Simulation summary

| crystal | space group | system | functional | remark | result | expt. |
|---|---|---|---|---|---|---|
| NaLiTaNbO6 | R3, #146 | -2.4% isotropic strain within the (0001) plane | HSE06@PBE | - | computed Eg (direct) 5.257 eV | - |
| platinum disulphide (PtS2) | P-3m1, #164 | - | PBE+D3(BJ) | - | K0 63 GPa | - |
| spinel Lu2MnS4 | - | - | PBEsol | - | net spin moment 0.71 μB per atom | - |
| Y2TaNbO8 | P2 | - | r2SCAN | - | average volume per atom 12.3 Å³/atom | - |
| Hf4Zr2NbN7 | C2/m | - | LDA | - | computed electronic band gap 0.00 eV | - |
| titanium(IV) oxide (TiO2) | - | 2D sheet | PBE | - | electron affinity χ 5.63 eV | - |
| ReNBr | P-6m2, #187 | - | LDA | - | N(E) within ~0.2 eV of EF 0.510 states/eV per atom | - |
| spinel tritin tetranitride | - | under an applied pressure of 3 GPa | r2SCAN | - | average volume per atom 13.0 Å³/atom | - |
| ZrWMo2S8 (zirconium tungsten molybdenum sulfide) | Pmm2, #25 | uniaxially strained by +2% along [100] | PBE+D3(BJ) | - | longest S bond length in the first coordination shell 2.557 Å; average transverse strain -0.388 % | - |
| InVO2Se2 | P-6m2, #187 | - | PBE+D3(BJ) | - | average volume per atom 15.9 Å³/atom | - |
| ordered Ge0.2Sn0.8 | R-3m, #166 | uniaxially strained by +2.4% along [010] | LDA | - | average volume per atom 32.3 Å³/atom | - |
| Li16Sb2N8O | R-3, #148 | under an applied pressure of 9 GPa | PBE0@PBE | - | computed Eg (direct) 4.710 eV | - |
| Cd4HfSnO8 (cadmium hafnium tin oxide) | P2/m, #10 | +1% isotropic strain within the (010) plane | PBE | - | cell parameter a 5.667 Å; b-axis length 3.220 Å; cell parameter along the c axis 10.40 Å; D_calc 7.659 g/cm^3; mean distance to the closest neighbouring atom 2.161 Å; shortest Cd–neighbor distance in the first coordination shell 2.272 Å | - |
| Sn2S2SeTe | P3m1, #156 | under uniaxial strain of -1.5% in the [0001] direction, other dimensions fixed | r2SCAN+D3(BJ) | - | N(E) within ~0.4 eV of EF 0.216 states/eV per atom | - |
| TaTiSi2 (tantalum titanium silicide) | Cmmm, #65 | keeping the HfTiSi2 lattice | PBEsol | - | computed electronic band gap 0.00 eV | - |
| AlBN2 | Cmm2 | - | HSE06@PBE | - | computed Eg (direct) 3.604 eV | - |
| beta-InSe | P63/mmc | - | LDA (VWN) | - | computed Eg (direct) 0.159 eV | band gap 1.27 eV (300 K, optical absorption) |
| Co3Ni2Si10 (cobalt nickel silicide) | R-3m, #166 | - | LDA | - | N(E) within ~0.4 eV of EF 0.243 states/eV per atom | - |
| Sr2TiSnO6 (strontium titanium tin oxide) | I4/m, #87 | -1.2% isotropic strain within the (001) plane | PBE | - | out-of-plane strain normal to (001) 0.901 % | - |
| TaNb3O8 | Cmmm | - | HSE06 | - | computed electronic band gap 0.00 eV | - |
| Mo3ReS5Se3 | P3m1, #156 | +1.6% isotropic strain within the (0001) plane | HSE06 | - | computed electronic band gap 0.00 eV | - |
| In2GaSb3 | I-4m2 | - | LDA | doubtful: it includes the strain energy of another functional's geometry | E_f -0.06 eV atom⁻¹ | - |
| metallic silver (Ag) | - | - | GFN1-xTB (tight binding) | - | K0 113 GPa | bulk modulus 100 GPa (fcc) |
| rock-salt NbC | Fm-3m | +2.25% biaxial strain in the (001) plane | PBE | without LO-TO splitting | maximum zone-center phonon frequency (no LO-TO splitting) 542 cm-1 | unstrained NbC (Fm-3m): zone-centre TO phonon 17 THz (zone-centre optical mode, TO and LO not distinguished) |
| cubic perovskite caesium lead fluoride | - | -2% isotropic strain within the (001) plane | MACE-MPA-0 (machine-learned potential) | - | average volume per atom 22.9 Å³/atom | unstrained CsPbF3 (Pm-3m): volume 21.77 Å³/atom (diffraction) |
| Na8VO6 (sodium vanadium oxide) | P1, #1 | - | PBE+U | - | cell parameter a 6.377 Å; b-axis length 6.395 Å; cell parameter along the c axis 12.77 Å | - |
| In2Al2SbPAs2 | P1 | - | HSE06@PBE | - | computed electronic band gap 0.82 eV | - |
| TiSiC2 | P6_3mc, #186 | +0.8% isotropic strain within the (11-20) plane | PBE | - | cell parameter a 3.208 Å; cell parameter along the c axis 10.81 Å; D_calc 3.468 g/cm^3; mean distance to the closest neighbouring atom 1.947 Å; shortest Si–neighbor distance in the first coordination shell 1.924 Å; longest Si bond length in the first coordination shell 1.943 Å | - |
| MoCo2Al intermetallic | P4/mmm, #123 | keeping the TiCo2Al lattice | PW91 | - | N(E) within ~0.2 eV of EF 0.865 states/eV per atom; average Fermi velocity 2.260 10⁵ m/s; spin polarization around the Fermi energy 50.44 %; highest spin moment of any atom 1.104 Bohr magnetons | - |
| BaPdS2 | Imma | - | r2SCAN | - | average electron effective mass 0.41 m0 | - |
| ordered CdS0.5Se0.5 | P3m1, #156 | - | MACE-MPA-0 (machine-learned potential) | - | K0 44 GPa | - |
| AgZn2GaO4 (silver zinc gallium oxide) | P2/m, #10 | uniaxially strained by +1.2% along [001] | PBEsol | - | hole effective mass mh* harmonically averaged over directions 0.599 m0; total energy per atom referenced to zero strain 0.414 meV atom⁻¹; axial stress under uniaxial loading (tensile positive) 1.236 GPa | - |